According to LDA+SOC, cubic HfTa$_2$ (Fd-3m, no. 227) (in the unit cell of HfV$_2$) has an average DOS within approximately ±0.2 eV of the Fermi level of 1.210 states/eV per atom.
According to LDA, a sheet of TaNbSe$_2$S$_2$I$_4$ (uniaxial strain ε$_{yy}$ = +3%, y in-plane and ⊥ shortest lattice vector) has an electron affinity of 4.0 eV.
At the GGA-PBEsol level, Li2HfTeO6 (R3) (remark: doubtful: two programs disagree under PBEsol) shows a m$_h$* (harmonic average over directions) of 2.443 m_0.
At the MACE-MPA-0 (machine-learned potential) level, rock-salt PbSe (Fm-3m, no. 225) (remark: without LO-TO splitting) shows a maximum zone-center phonon frequency (no LO-TO splitting) of 41 cm⁻¹. Measurements on it find a zone-centre TO phonon of 44 cm⁻¹ (300 K).
At the GGA-PBEsol level, Ba2YbRuO6 (Fm-3m) (remark: doubtful: the smearing may have much effect on the result; 4f moments left out) shows a largest on-site spin moment of 1.849 μB. Measurements on it find an ordered moment of 2.57 μB (for Ru, 10 K, neutron powder diffraction).
At the SevenNet-0+D3(BJ) (machine-learned potential) level, rhombohedral LiNbSe$_3$ (R3c, no. 161) shows a ΔE$_f$ of -0.8 eV/atom.
At the Stillinger-Weber (force field) level, Cd2SSe (P3m1) (+3% biaxial strain in the (11-20) plane, other dimensions held) (remark: without LO-TO splitting) shows a maximum zone-center phonon frequency (no LO-TO splitting) of 347 cm⁻¹.
According to GGA-PBE, rhombohedral K$_4$NiAu$_6$Pb$_2$ (R-3m, no. 166) has a magnetic moment of 0.0 μB per atom.
According to SevenNet-0 (machine-learned potential), tetragonal Mg$_4$CuSe$_5$ (I4/mmm, no. 139) (remark: without LO-TO splitting) has a maximum zone-center phonon frequency (no LO-TO splitting) of 236 cm⁻¹.
At the LDA level, InGa2As3 (P3m1) shows a volume of 24 Å3/atom.
According to GGA-PBE, PbSnSeTe (R3m) (remark: without LO-TO splitting) has a maximum zone-center phonon frequency (no LO-TO splitting) of 122 cm⁻¹.
At the PET-OMat-S (machine-learned potential) level, orthorhombic Cr$_2$AlB$_2$ (Cmmm, no. 65) (-0.5% isotropic strain within the (100) plane) shows a volume of 9 Å3/atom.
At the MEAM (force field) level, trigonal MnFe$_2$ (P-3m1, no. 164) shows a G$_{VRH}$ of 41.03 GPa, an E$_{Hill}$ of 113.4 GPa, an elastic constant C$_{11}$ of 238.8 GPa, an elastic constant C$_{12}$ of 129.2 GPa, an elastic constant C$_{13}$ of 110.8 GPa and an elastic constant C$_{33}$ of 258.0 GPa.
According to PBEsol+D3(BJ), α-NaOH (Cmcm, no. 63) (+1.5% isotropic strain within the (001) plane) has a m$_h$* (harmonic average over directions) of 1.321 m_0.
According to r²SCAN, orthorhombic TiNbSi$_4$ (Amm2, no. 38) has an average DOS within approximately ±0.2 eV of the Fermi level of 0.384 states/eV per atom.
At the SevenNet-l3i5 (machine-learned potential) level, CrMnTe2 (P4/mmm) shows a ΔE$_f$ of -0.1 eV/atom.
According to GGA-PBEsol, hexagonal TaP (P-62m, no. 189) has an average DOS within approximately ±0.2 eV of the Fermi level of 0.351 states/eV per atom.
At the r²SCAN+D3(BJ) level, trigonal Hf$_3$Ta$_2$Se$_8$Te$_2$ (P3m1, no. 156) (under 1 GPa pressure) shows a volume of 24 Å3/atom.
According to r²SCAN+rVV10, PbSiP2 (R3m) (remark: doubtful) has a m$_h$* (harmonic average over directions) of 0.459 m_0.
At the GGA-PBEsol level, Ca2GaPb (Amm2) shows a ΔE$_f$ of -0.5 eV/atom.
At the GGA-PBE level, CdBi2 (P6/mmm) shows a volume of 31 Å3/atom.
At the GGA-PBE level, B2 CoFe shows a magnetic moment of 2.2 μB per atom. In experiments on CoFe (Pm-3m), the saturation moment per atom is 2.5 μB (0 K).
According to GGA-PBE, tetragonal MnCo (P4/mmm, no. 123) (-2% isotropic strain within the (110) plane) has a magnetic moment of 0.5 μB per atom.
According to LDA, PdAuSn8 (C222) (-3% uniaxial strain along [010]) has a cell length a of 6.491 angstrom, a b of 11.10 angstrom, a unit-cell parameter c of 6.479 angstrom, a mass density of 8.916 g cm⁻³, a ⟨d$_{NN}$⟩ of 2.770 angstrom and a min. Pd–1NN distance of 2.753 angstrom.